Computed values

Within PET-MAD-S 1.6 (machine-learned potential), Cs4AuHCl2 (space group P2/m, No. 10) (+1.5% strain applied along the [010] axis) (remark: without LO-TO splitting) is found to have a highest Γ-point phonon frequency of 424 cm⁻¹. LaNiCuGa (space group R3m, No. 160) was studied in DFT-PBEsol (remark: without LO-TO splitting), where its highest Γ-point phonon frequency equals 237 cm⁻¹. Within BEEF-vdW, 2H-NbS2 (+1.2% (0001) biaxial strain) (remark: without LO-TO splitting) is found to have a highest Γ-point phonon frequency of 374 cm⁻¹. Experiment gives unstrained NbS2 (3-layer polytype, R3m) a highest zone-centre phonon of 450 cm⁻¹ (Raman spectroscopy). ZrWFe2 (space group P4/mmm, No. 123) was studied in DFT (r2SCAN) (remark: without LO-TO splitting), where its highest Γ-point phonon frequency equals 229 cm⁻¹. Within DFT-PBEsol, CaPtN (space group P42/mmc, No. 131) (remark: without LO-TO splitting) is found to have a highest Γ-point phonon frequency of 900 cm⁻¹. HfCuIn (space group P63mc, No. 186) was studied in hybrid DFT (HSE06) (remark: without LO-TO splitting), where its highest Γ-point phonon frequency equals 211 cm⁻¹. TiWCAs (space group P-6m2) was studied in PET-OMat-S (machine-learned potential) (remark: without LO-TO splitting), where its highest Γ-point phonon frequency equals 631 cm⁻¹. Within PET-OMat-S (machine-learned potential), K2NaP (space group F-43m) (remark: without LO-TO splitting) is found to have a highest Γ-point phonon frequency of 154 cm⁻¹.